First-principles data

rock-salt LiCl (space group Fm-3m), +4.5% (110) biaxial strain by r2SCAN meta-GGA -> atomic volume 17.9 Å3/atom [experimental value: unstrained LiCl (Fm-3m): volume 17.00 Å³/atom (diffraction)]